When GaAl$_{5}$P$_{3}$As$_{3}$ (Pmm2, No. 25) is calculated with PBEsol, the lattice constant a is 3.941 Å, the lattice constant b is 3.941 Å and the lattice constant c is 16.70 Å. We ran PBEsol on TbHO2 (P21/m) and found that its lattice constant a is 4.297 Å, its lattice constant b is 3.632 Å, its lattice constant c is 5.973 Å, its density is 7.213 g/cm³, its mean distance to the nearest neighbour is 1.625 Å and its β of the conventional cell is 108.6 °. Experiment gives it a = 6.04, b = 3.69, c = 4.33 Å (X-ray diffraction, on the paper's own axes) and a density of 6.98 g/cm³ (monoclinic). When CsKSiF$_{2}$Br$_{2}$Cl$_{2}$ (F222, No. 22) is calculated with MVS, the mean electron effective mass is 0.65 m_e. When an ordered Hf$_{0.25}$Zr$_{0.75}$N(110) slab (P4/mmm, No. 123) (film thickness 11.4 Å) is calculated with r2SCAN, the work function is 2.11 eV. When a neutral Sc vacancy (site 2 of 2) in ScAl$_{2}$N$_{3}$ (P3m1, No. 156) (supercell of 48 atoms) is calculated with PBEsol (remark: doubtful), the net spin moment of the cell is 3 μB. We ran PBEsol on neutral Hf on the Ga site in Hf$_{3}$GaC (Cmcm, No. 63) (supercell of 30 atoms) and found that its density of states within about 0.4 eV of the Fermi level is 0.556 states/eV per atom. We ran r2SCAN on Sm substituting for Gd (9-fold site) in Gd2SiO5 (P21/c) (1 in 8) and found that its net spin moment of the cell is 54 μB and its largest spin moment on one atom is 6.873 μB. When a neutral Ta vacancy in a sheet of Ta$_{2}$MoS$_{5}$Se (supercell of 36 atoms) is calculated with r2SCAN, the height between the outermost atoms is 3.334 Å, the mean outward shift of the defect site's first shell of neighbours is 0.026 Å and the largest shift of a host atom is 0.113 Å. We ran HISS on a Ca$_{3}$Zn$_{2}$Ge$_{4}$(010) slab (C2/m, No. 12) (film thickness 6.3 Å) and found that its work function is 3.82 eV. We ran PBEsol on niobium hemicarbide (P$\bar{3}$m1, No. 164) and found that its density of states within about 0.4 eV of the Fermi level is 0.540 states/eV per atom. When InTeS (Cmcm, No. 63) is calculated with mBEEF, the density of states within about 0.2 eV of the Fermi level is 0.133 states/eV per atom. We ran r²SCAN+D3(BJ)+SOC on PtZnAg$_{7}$ (Imm2, No. 44) (remark: doubtful: it includes the strain energy of another functional's geometry) and found that its formation energy is -0.03 eV/atom.